[MACE-MPA-0 (machine-learned potential)] Y3AlN4 (R-3m): volume = 13 Å³/atom
[PBE] orthorhombic Cr2OTeCl2 (Pmm2) (remark: doubtful: it includes the strain energy of another functional's geometry): E_form = -0.9 eV/atom
[HSE03] monoclinic Ag3In2CoO6 (C2/m): computed direct band gap = 2.141 eV
[PBEsol] cassiterite (stannic oxide): G_Hill = 89.43 GPa, Young's modulus (Voigt–Reuss–Hill average) = 232.5 GPa, elastic constant C11 = 233.1 GPa, elastic constant C12 = 164.2 GPa, elastic constant C13 = 144.7 GPa; vs measured: shear modulus 101.8 GPa (rutile), Young's modulus 263 GPa (298 K), C11 261.7 GPa (single crystal), C12 177.2 GPa (single crystal), C13 155.5 GPa (cassiterite (rutile structure), 298 K)
[PBE+rVV10L] β-NbRu (remark: doubtful: it includes the strain energy of another functional's geometry): E_form = -0.1 eV/atom
[PBE] tetragonal Pb3ZrTi2O9 (P4mm), +2% strain applied along the [110] axis: CBM effective mass = 0.94 m_0
[PET-OMat-S (machine-learned potential)] orthorhombic WTa3O8 (Cmmm), ε_biax = +1% in the (001) plane: ΔE vs. the undeformed cell = 2.707 meV atom⁻¹, mean in-plane stress (negative in compression) = 3.616 GPa
[PBEsol] rhombohedral Sc2GaAlO6 (R3): CBM effective mass = 2.34 m_0
[PBEsol] tetragonal NbZr2O6 (I4/mmm), under biaxial strain of +3.6% in the (110) plane, other dimensions fixed: computed band gap = 0.0 eV
[PBE] rhombohedral Zn2GaAl3O8 (R-3m), in the unit cell of Zn2InAl3O8: computed direct band gap = 2.896 eV
[WC] hexagonal Y2ScAlO6 (P-6m2): mh* (harmonic average over directions) = 1.400 m_0
[PBEsol] CdMnTe2 (Cm), +3.6% uniaxial strain along [010], other dimensions held: net spin moment = 0.0 Bohr magnetons per atom